DFT results

DFT (PBEsol) predicts that W4BC (P2/c) has a volume per atom of 12.6 Å³/atom.
r2SCAN meta-GGA gives Al2PdSr (P21/m) a volume per atom of 22.5 Å³/atom.
r2SCAN meta-GGA predicts that In2Au4Ca (I4/mmm) (-3% biaxial strain parallel to (100)) has a density of electronic states g(E) within roughly 0.2 eV on either side of the Fermi level of 0.282 states/eV per atom, a strain-induced change in total energy of 16.15 meV atom⁻¹ and a half-trace of the in-plane stress tensor (compression negative) of -4.487 GPa.
vdW-DF gives parkerite-type Bi2Pd3Se2 (+0.75% strain applied along the [001] axis) a volume per atom of 24.2 Å³/atom.
DFT (PBEsol) predicts that Pd2MoTi3 (P-3m1) (P = 16 GPa) has a volume per atom of 14.0 Å³/atom.
PET-MAD-S 1.6 (machine-learned potential) gives AlGaPAs (P3m1) a volume per atom of 21.6 Å³/atom.
PET-OMat-S (machine-learned potential) gives Tl6ScCa (P4/mmm) a G_Hill of 12.50 GPa, an isotropic Young's modulus in the Voigt–Reuss–Hill (VRH) scheme of 33.55 GPa, a c11 of 47.91 GPa, a c12 of 30.40 GPa, a c13 of 28.42 GPa and a c33 of 48.13 GPa.
DFT (PBEsol) gives BeHgGe2P4 (I-4) (remark: doubtful) an effective mass of electrons of 0.27 m₀.
DFT-LDA gives In3LiP2Te2 (P-4m2) a lowest optical phonon frequency at Γ (imaginary shown as negative) of 31.10 1/cm.
DFT (PBEsol) predicts that SnAl2SrBa2O9 (P-3m1) has a calculated Eg of 0.00 eV.
BLYP predicts that Hg2PbTe3 (P-3m1) has a volume per atom of 32.8 Å³/atom.
r2SCAN+D3(BJ) gives CH3Cl (P21/c) (P = 4 GPa) a harmonic mean of the directional hole effective masses of 1.901 m₀.
HSE06 hybrid DFT predicts that MgGa2HfO6 (R3) has a calculated Eg of 5.45 eV.
DFT (PBEsol) gives Mn2FePd9 (P-3m1) (on the lattice of Mn2FeNi9) a density of electronic states g(E) within roughly 0.4 eV on either side of the Fermi level of 0.863 states/eV per atom, a near-EF spin polarization of 18.82 % and a maximum local spin moment of 3.217 μ_B.
DFT (PBEsol) predicts that Bi2FeCaO6 (R3) has a volume per atom of 13.0 Å³/atom.
DFT (PBEsol) gives Cu3PSSe3 (Cm) (remark: doubtful: the gap is so narrow that the bands may be crossed or inverted) a calculated minimum vertical band gap of 0.171 eV.
MACE-MPA-0 (machine-learned potential) gives BeMgSi2As4 (I-4) (-3% biaxial strain parallel to (001)) a volume per atom of 21.2 Å³/atom.
PET-OMAD-S (machine-learned potential) predicts that InZnCa (C2/m) has a ΔHf of -0.41 eV atom⁻¹.
r2SCAN meta-GGA predicts that LiFeBr2I2 (C2) (remark: doubtful) has a harmonic mean of the directional hole effective masses of 1.982 m₀.
DFT (PBEsol) gives Mo2CrTiC2N2 (P-3m1) a volume per atom of 9.5 Å³/atom.
DFT-LDA gives Sb2Te3 (R-3c) (+2% uniaxial strain along [1-100]) a volume per atom of 34.0 Å³/atom. As measured, unstrained Sb2Te3 (R-3m) has a volume of 31.24 Å³/atom (diffraction).
r2SCAN meta-GGA gives A15 SnNb3 (Pm-3n) (-1% biaxial strain parallel to (110)) a strain-induced change in total energy of 0.369 meV atom⁻¹ and a half-trace of the in-plane stress tensor (compression negative) of -1.444 GPa.
OFR2 predicts that Al2Fe7 (P-3m1) (P = 2.5 GPa) has a density of electronic states g(E) within roughly 0.2 eV on either side of the Fermi level of 0.708 states/eV per atom, a near-EF spin polarization of -19.96 % and a maximum local spin moment of 2.322 μ_B.
PET-OMAD-S (machine-learned potential) gives In4Sc4Te7Se (R3m) a ΔHf of -0.87 eV atom⁻¹.
PET-MAD-S 1.6 (machine-learned potential) gives AgRbC2N2 (R-3m) a ΔHf of -0.07 eV atom⁻¹.
DFT (PBEsol) gives NiCoPt6Fe4 (P4/mmm) (P = 8 GPa) a density of electronic states g(E) within roughly 0.4 eV on either side of the Fermi level of 1.027 states/eV per atom, a near-EF spin polarization of -26.27 % and a maximum local spin moment of 2.832 μ_B.
optB88-vdW predicts that Co7W (Fm-3m) (remark: doubtful: it includes the strain energy of another functional's geometry) has a ΔHf of 0.04 eV atom⁻¹.
DFT (PBEsol) predicts that Hf3Zr2TiCu6 (Cmm2) (on the lattice of Hf3Zr2TiAg6) has a density of electronic states g(E) within roughly 0.4 eV on either side of the Fermi level of 0.639 states/eV per atom.
DFT (PBEsol) gives ordered InSb0.2As0.8 (I4/mmm) (P = 0.5 GPa) a calculated Eg of 0.00 eV.
DFT (PBEsol) gives NiIr8 (I4/mmm) (remark: doubtful: two programs disagree under PBEsol) an imaginary refractive index (589 nm) of 5.830 and an imaginary refractive index (193 nm) of 1.987.
HSE06 hybrid DFT predicts that Mg2HfZrN4 (P2/m) (+2% biaxial strain in the (001) plane) has a calculated Eg of 2.04 eV.
DFT (PBEsol) predicts that AuIrF6 (R-3) has a volume per atom of 14.2 Å³/atom.